We ran r2SCAN on HSE06 geometries on Si on Hf's site next to interstitial Cu in monoclinic HfO2 in P21/c (charge 0, spin 1/2, about C1 symmetry) and found that its total spin population on the Cu atoms is 0.36 electrons, its total spin population on the Hf atoms is 0.04 electrons, its total spin population on the O atoms is 0.32 electrons and its total spin population on the Si atoms is 0.28 electrons.
We ran r²SCAN on an O atom (bonded to 2 In and 2 Ga; 2.80 Å from the defect) at an O vacancy with one H 4.4 Å away (charge +1; as H on metal; the missing O was bonded to 1 In and 2 Ga; the metals nearest to the vacant site are Ga at 2.1 Å, Ga at 2.5 Å, In at 2.7 Å, In at 3.1 Å and Ga at 3.2 Å) in amorphous In-Ga mixed oxide with a molar In-to-Ga ratio of 2:1 (remark: not checked against measurements; a learned potential made the glass; without the cell's charged background, about 0.2 eV higher per unit of positive charge; with the core hole its sign may differ) and found that its O 1s binding energy shift in the initial-state approximation, relative to the O mean in the pristine film is 0.04 eV and its initial-state O 1s core-level shift (CLS) from the same atom's binding energy in the pristine structure is 0.14 eV.
When the I adatom on Co/Si-terminated CoSi(100) at an initial Si adatom coverage of 13.7 nm⁻² (simulation cell of 1.17 nm² in the surface plane) is calculated with optB88-vdW//rev-vdW-DF2 (remark: the same calculation in rev-vdW-DF2 missed its lab check on clean surfaces), the surface binding energy of the adsorbate, E$_{b}$ (negative if bound) is -2.69 eV and the weakening of adsorption relative to the clean surface (positive if weaker) is 0.00 eV.
We ran rev-vdW-DF2 on the dissociation of adsorbed Si$_{2}$H$_{6}$ into adsorbed SiH$_{3}$SiH$_{2}$ and H on Br-precovered Mo(110) (3.6 Br atoms per nm²) (simulation cell of 1.12 nm² in the surface plane) (remark: a reactant or product has no intact minimum; further bonds break past the saddle) and found that its ZPVE correction to the forward barrier height is -0.05 eV.
We ran HSE06 on a vacancy on the gallium sublattice paired with a hafnium atom occupying a gallium lattice site in beta-Ga$_{2}$O$_{3}$ in C2/m, #12 (on Ga bonded to 4 O at 1.84 Å on average and Ga bonded to 4 O at 1.84 Å on average, magnetization 2 μB per cell at charge +2 and 1 μB per cell at charge +1) (remark: one charge is never the lowest (negative U); the pair isn't bound at some charges; the carrier changes its orbital on the way; one vibration describes it poorly; the host also self-traps holes; from an extrapolated curve; such barriers missed their lab check, and real ones can be far lower) and found that its classical activation energy for hole capture at charge +1, from the CC diagram is 0.04 eV.
When the reaction Ru(EtCp)2 → Ru(EtCp)* + EtCp* (dissociative adsorption) on quarter-monolayer O on Ir(111), fcc hollow sites, (2×2) periodicity (1.02 nm² slab cell) is calculated with r2SCAN+rVV10, the zero-point vibrational contribution to ΔE$_{ads}$ in the pre-reaction state is -0.09 eV and the zero-point vibrational energy (ZPVE) correction to the reaction energy of the product relative to the separated reactants is -0.06 eV.
We ran transition-state theory on PBEsol on an isolated Mg adatom at the A-type step (square microfacet) of Hf(0001) (remark: the same calculation in r2SCAN+rVV10 missed its lab check on barriers) and found that its terrace diffusion hop rate per path at 25 °C is 1.2e+11 s⁻¹.
When an O atom (bonded to 1 In and 3 Zn at 1.96 to 2.17 Å) in a-In–Ga–Zn–O with cation ratio In:Ga:Zn = 1:1:4 (non-defective cell, melt-quench realization 6) is calculated with LAK on r2SCAN geometries (remark: such values missed their lab check; a learned potential made the glass; the sign means little, as η is near 1), the ¹⁷O quadrupolar coupling constant C_Q is -2.29 MHz.
We ran r²SCAN on a free-standing wire, 0.45 nm across and running along [111], of AlNb$_{3}$ in Pm$\bar{3}$n, #223 (8 atoms/cell, cell formula Al$_{2}$Nb$_{6}$) (remark: partly reconstructed from the ideal cut; magnetic here, unlike the bulk, perhaps spuriously; functionals differ widely on its moments; another spin state competes; another spin state is nearly tied, and may conduct very differently) and found that its calculated E$_{g}$ is 0.20 eV. When undoped AlNb3 (Pm-3n) is measured, the band gap is 0 eV (a metal, no gap).
When an O atom (bonded to 3 Al at 1.81 to 1.88 Å; 5.4 Å from the defect's centre; 3.2 Å into the amorphous Al2O3 from the interface at the Ga face (0001) of GaN) at an O vacancy (charge 0; 1.1 Å into the amorphous Al2O3 from the interface at the Ga face (0001) of GaN) in a stack of Al2O3 on GaN(0001) is calculated with PBEsol ΔSCF on HSE06 geometries (remark: atoms' shifts narrowly missed their lab check; one small model of the interface; the glass has partly ordered; not converged with the cell's size), the O 1s core-level shift relative to the same atom in the defect-free structure is -0.13 eV and the initial-state component of the O 1s CLS vs. the same atom in the defect-free cell is -0.15 eV.
When O$_{3}$ adsorbed on Ru(0001) with a precoverage of 2.9 PF$_{3}$ nm⁻² (simulation cell of 1.02 nm² in the surface plane) is calculated with rev-vdW-DF2 (remark: an adsorbed state may be short-lived; only a state on top of the layer, and a chemisorbed one may have been missed; it may split as it lands), the q$_{ads}$ (Bader) is -0.11 e, the Δφ on adsorption is 0.42 eV and the largest harmonic frequency of the adsorbed species is 1122 cm-1.
When S on Si's site next to interstitial Ni in diamond cubic Si in Fd-3m (charge +1, spin 1/2, about C1 symmetry, nucleus: Si with 4 Si at 2.35 to 2.36 Å, 4.64 Å from the atom with the most spin) is calculated with HSE06 (remark: the isotropic part lacks core polarization), the ²⁹Si Fermi contact term is -36.5 MHz and the anisotropic ²⁹Si hyperfine constant b (A∥ = a + 2b) is -2.66 MHz.
When chromium in an interstitial position in Bi$_{3}$SbTe$_{6}$ in R$\bar{3}$m, #166 (atomically ordered alloy) is calculated with r2SCAN+rVV10 with HSE06 band edges (remark: a lower state may be missing; a further charge may be stable; this method missed its lab check), the minimum stable charge q$_{min}$ is 0.00 e.
When HfF* → Hf* + F* on the Si-terminated HfSi(210) surface (b < c < a setting) is calculated with RPBE//rev-vdW-DF2, the activation energy from the adsorbed reactant is 1.61 eV.
We ran r²SCAN on an H atom (neighbours In at 1.87 Å (which has 5 O), In at 1.99 Å (4 O); nearest O at 2.43 and 2.67 Å) at an O vacancy with one H 3.7 Å away (charge -1; as H on metal; the missing O was bonded to 3 In; the metals nearest to the vacant site are In at 1.9 Å, In at 2.0 Å, In at 2.4 Å, In at 2.7 Å and Zn at 4.0 Å) in amorphous In-Zn oxide (In:Zn = 5:1) (remark: such values missed their lab check, which had only other elements; a learned potential made the glass; the structure isn't a minimum in HSE06; it may ionize in a larger cell; metals trap two of the electrons, and in HSE06 such forms are almost never as stable as charge +1) and found that its ²H QCC (C_Q) is 0.036 MHz and its EFG asymmetry parameter η is 0.88.
When an O atom (bonded to 1 In, 1 Ga and 1 Zn; to 2 In and 1 Ga without the defect; 2.71 Å from the defect) at an O vacancy with one H 2.2 Å away (charge -1; as H on metal; the missing O was bonded to 3 In and 1 Ga; the metals nearest to the vacant site are Ga at 1.6 Å, In at 2.2 Å, In at 2.5 Å, In at 2.5 Å and Ga at 3.4 Å) in a-In–Ga–Zn–O with cation ratio In:Ga:Zn = 2:1:2 is calculated with r²SCAN (remark: such values missed their lab check; a learned potential made the glass; it may ionize in a larger cell; metals trap two of the electrons, and in HSE06 such forms are almost never as stable as charge +1), the ¹⁷O quadrupolar coupling constant C_Q is -4.06 MHz and the EFG asymmetry parameter η is 0.62.